Calculated properties

[WC] ZnBeTe2 [P-4m2, No. 115], +1.5% uniaxial strain along [001]: computed band gap = 1.55 eV
[PET-OMat-S (machine-learned potential)] RuSn2 [I4/mcm]: lowest optical phonon at the zone centre (negative if imaginary) = 80.58 cm⁻¹
[HSE] IrScLa [P4/nmm, No. 129]: volume = 24.0 Å³/atom
[r²SCAN] Al3Cu2Nb [P4/mmm, No. 123], on the lattice of NbPd2Al3: resistivity times mean free path, ρλ (along c) = 15.28 10⁻¹⁶ Ω m²
[GGA-PBEsol] PbCdSn2Se4 [Pmmm] (remark: without LO-TO splitting): highest zone-center phonon frequency = 145 cm-1
[HSE06+D3] SBr [Aea2, No. 41], at 4 GPa: lattice constant a = 13.29 Å, lattice constant b = 6.078 Å, lattice constant c = 4.765 Å, density = 3.864 g/cm³, mean distance to the nearest neighbour = 2.079 Å, shortest distance from Br to its first shell of neighbours = 2.231 Å; vs measured: SBr (Aea2): a = 13.49, b = 6.788, c = 5.245 Å (diffraction, on the paper's own axes)
[GGA-PBEsol] InNaCs2Br4 [P2/m, No. 10]: bulk modulus = 16 GPa
[GGA-PBEsol] Ru3Ti2Zr [P4/mmm, No. 123]: lowest optical phonon at the zone centre (negative if imaginary) = 99.71 cm⁻¹
[r²SCAN] ordered PbSe0.75Te0.25 [Cmmm, No. 65]: formation energy = -0.63 eV/atom
[DFT-LDA] Zr3HfO [Pm-3m, No. 221]: formation energy = -1.32 eV/atom
[r²SCAN] Sr2ZrMnO6 [Fm-3m] (remark: not the ground state): lowest optical phonon at the zone centre (negative if imaginary) = -88.72 cm⁻¹
[r²SCAN] ordered In0.2Ga0.8P0.4As0.6 [I-4m2, No. 119]: formation energy = -0.44 eV/atom
[r²SCAN] CaKRbH4 [I4mm, No. 107], +3.6% shear strain between [001] and [100]: mean distance to the nearest neighbour = 2.409 Å, shortest distance from Rb to its first shell of neighbours = 2.801 Å, longest distance from Rb to its first shell of neighbours = 3.155 Å
[GGA-PBEsol] Ti2InC [P63/mmc], +3.6% biaxial strain in the (10-10) plane: density of states within about 0.2 eV of the Fermi level = 0.334 states/eV per atom, energy relative to the unstrained cell = 34.12 meV/atom, mean in-plane stress, positive in tension = 9.588 GPa
[r2SCAN+SOC] VAg3S3Se [R3m, No. 160]: volume = 27.3 Å³/atom
[r2SCAN+SOC] Ga2CuPd2Y [P-3m1, No. 164]: formation energy = -0.67 eV/atom
[DFT-LDA] SO3 [P2_1/c, No. 14], +1.5% biaxial strain in the (001) plane: computed smallest direct gap = 5.677 eV
[GGA-PBEsol] ordered In0.25Al0.75P0.5Sb0.5 [P3m1, No. 156] (remark: without LO-TO splitting): highest zone-center phonon frequency = 422 cm-1
[HSE] L12 Mn3Ge: net magnetic moment = 3.21 μB/atom; vs measured: Mn3Ge (D0_22, I4/mmm): saturation moment per atom 0.23 μB (298 K, composition Mn3.4Ge)
[GGA-PBEsol] Rh5Ta3 [Cmmm, No. 65], -1.6% biaxial strain in the (001) plane (remark: without LO-TO splitting): highest zone-center phonon frequency = 227 cm-1
[HISS+SOC] Rh3P3I5Cl [P31m]: computed smallest direct gap = 0.397 eV
[GGA-PBEsol] Ga2Al [Fd-3m, No. 227]: density of states within about 0.2 eV of the Fermi level = 0.398 states/eV per atom, elastic constant C11 = 56.77 GPa, elastic constant C12 = 59.21 GPa, elastic constant C44 = -13.15 GPa
[GGA-PBEsol] BAl3P3Sb [Amm2, No. 38]: longitudinal speed of sound in a polycrystal = 6.936 km/s, transverse speed of sound in a polycrystal = 3.964 km/s, elastic Debye temperature = 484.0 K
[mBEEF] Zr2Se [P-3m1, No. 164]: density of states within about 0.2 eV of the Fermi level = 0.330 states/eV per atom, mean Fermi velocity = 2.929 10⁵ m/s